DFT results

MS2 predicts that a freestanding sheet of hexagonal gallium(II) sulfide (space group P6_3mc, No. 186) (2 monolayers) has an IP of 6.11 eV. Experimentally, GaS (P63/mmc) has an ionisation energy of 6.5 eV (ultraviolet photoemission in ultrahigh vacuum).